First-principles data

| Crystal | Space group | System | observed | Theory | Result |
|---|---|---|---|---|---|
| In₂Te₃ | - | 2D form, +2.25% biaxial strain in its plane | - | PBE | elastic strain energy 7.434 meV atom⁻¹; avg. in-plane σ2D (tension > 0) 1.597 N/m |
| BAl₃N₂P₂ | Pm | - | - | PET-OMat-S (machine-learned potential) | V/N 13.3 Å^3/atom |
| La4LuSc3O12 | P-1 | +1.5% shear strain between [010] and [100] | - | PBE | conduction-band effective mass 1.38 m₀ |
| Ga₂Al₂PSb₃ | Pm | +2.25% biaxial strain in the (001) plane, other dimensions held | - | PBEsol | elastic strain energy 10.92 meV atom⁻¹; average in-plane normal stress (+ tensile, − compressive) 2.837 GPa |
| Sc₃PbC | Pm-3m | - | - | RPBE | bulk modulus K 89 GPa |
| TaSiC2 | P63mc | - | - | PBE | V/N 12.5 Å^3/atom |
| In₃AlB₂N₆ | Cm | on the lattice of Ga3AlB2N6 | - | LAK | calculated smallest valence-to-conduction band gap at the same k-point 1.554 eV |
| PtPb₄ | P4/nbm | -2.25% biaxial strain in the (100) plane | unstrained PtPb4 (P4/nbm): volume = 26.55 Å³/atom (diffraction) | SevenNet-0 (machine-learned potential) | V/N 28.2 Å^3/atom |